DFT results

monoclinic Mg2AgGaSeS3 [No. 8] by SevenNet-0 (machine-learned potential) → volume 24 Å³ per atom
tetragonal carbon ditelluride [No. 136] by HSE06+D3 → volume 41 Å³ per atom
triclinic Cd2CuC10N4O8H14Cl4 [No. 2] by DFT-r2SCAN → volume 12 Å³ per atom [observed: volume = 12.39 Å³/atom (190 K, diffraction)]
hexagonal SrZnSn [No. 187] by MACE-MPA-0 (machine-learned potential) → volume 29 Å³ per atom
tetragonal barium titanium selenide [No. 140] by DFT-PBEsol → volume 25 Å³ per atom
monoclinic BeCu2PbSe4 [No. 5] by DFT-PBEsol → volume 22 Å³ per atom
hexagonal Ti4HfSiN2 [No. 187] by r²SCAN+rVV10 → volume 13 Å³ per atom
orthorhombic Ta4IrCu3 [No. 47], +2.25% strain applied along the [010] axis by DFT-PBEsol → volume 15 Å³ per atom